r²SCAN0 predicts that CdBe3S3Se (Pmm2) has a calculated band gap of 4.47 eV.

PBEsol+DMFT predicts that MnMo2Al3 (Cmmm) (remark: not the ground state) has a calculated band gap of 0.00 eV.

evGW0@r²SCAN gives RbMg4PAs2 (P4/mmm) a calculated band gap of 2.11 eV.

HISS predicts that LaNiSn2Ge (I4mm) has a calculated band gap of 0.00 eV.

As measured, Zr2Al (phase not stated) has a band gap of 0 eV (metallic, no gap). HSE06 predicts that Zr2Al (I4/mcm) has a calculated band gap of 0.00 eV.

WC gives IrRu (Pm-3m) a calculated band gap of 0.00 eV.

BEEF-vdW predicts that CaGe3S4 (Pm) (biaxially strained by +2.4% in the (010) plane, cell otherwise fixed) has a calculated band gap of 0.86 eV.

SCAN0 gives TlCu2InCl6 (R-3) a calculated band gap of 3.84 eV.

LDA gives Ca3SeTe2 (Immm) a calculated band gap of 1.19 eV.

HSE06 gives Rh2InSn3 (Fmm2) a calculated band gap of 0.00 eV.

As measured, Mg0.25Zn0.75O (alloy, wurtzite, P63mc) has a band gap of 3.8 eV (film, 300 K, optical absorption). GW (G0W0 from HSE06) gives MgZn3O4 (I-42m) a calculated band gap of 3.81 eV.

HSE06 gives Lu2S (P4/nmm) a calculated band gap of 0.00 eV.

HSE06 gives TiSn2O6 (P-31m) a calculated band gap of 3.92 eV.

HSE03 gives Ta3Ru (P4/mmm) a calculated band gap of 0.00 eV.

HSE06 predicts that Ba2CN2Br2 (C2/m) has a calculated band gap of 4.98 eV.

r2SCAN predicts that Ni2RhAl (P4/mmm) (lattice fixed to that of Pt2RhAl) has a calculated band gap of 0.00 eV.

r²SCANh+SOC gives Mg3Zn4Te7 (R3m) a calculated band gap of 2.14 eV.

HSE06 predicts that MgAlGaSnAs4 (I-4) has a calculated band gap of 1.50 eV.

WC gives MgZrIrCu (F-43m) a calculated band gap of 0.00 eV.

r2SCAN gives TiNbGaAl (Pmmm) (-2% biaxial strain parallel to (100)) a calculated band gap of 0.00 eV.

HSE06 gives LaScIn2O6 (R-3) ([11-20] axis strained uniaxially by +1.6%) a calculated band gap of 4.33 eV.

PBEsol gives Ba2Ca2Au4As3P (Cm) (at 3 GPa) a calculated band gap of 0.00 eV.

r²SCANh gives Ag2CdSnSTe3 (Cm) ([010] axis strained uniaxially by -1%) a calculated band gap of 0.66 eV.

r2SCAN gives MgCd2Zn4O7 (Cm) (biaxially strained by +1% in the (001) plane, cell otherwise fixed) a calculated band gap of 1.17 eV.

r²SCAN+D3(BJ)-ATM gives BeZnSe2 (Cm) a calculated band gap of 3.01 eV.

LDA predicts that HfPtS4 (P-3m1) (-1% biaxial strain parallel to (0001)) has a calculated band gap of 0.22 eV.

r2SCAN gives NbRuFe4 (F-43m) a calculated band gap of 0.00 eV.

HSE12s gives AuNiO2 (P6_3/mmc) (lattice fixed to that of AuRhO2) a calculated band gap of 0.00 eV.

HSE12 predicts that LaRuCo2 (C2/m) has a calculated band gap of 0.00 eV.

HSEsol gives TaW2Ru (F-43m) a calculated band gap of 0.00 eV.

evGW0@r²SCAN predicts that SnGeSiO6 (P312) has a calculated band gap of 5.08 eV.

HSE06 gives InGa4As2Sb3 (Imm2) (+1% biaxial strain in the (001) plane) a calculated band gap of 0.39 eV.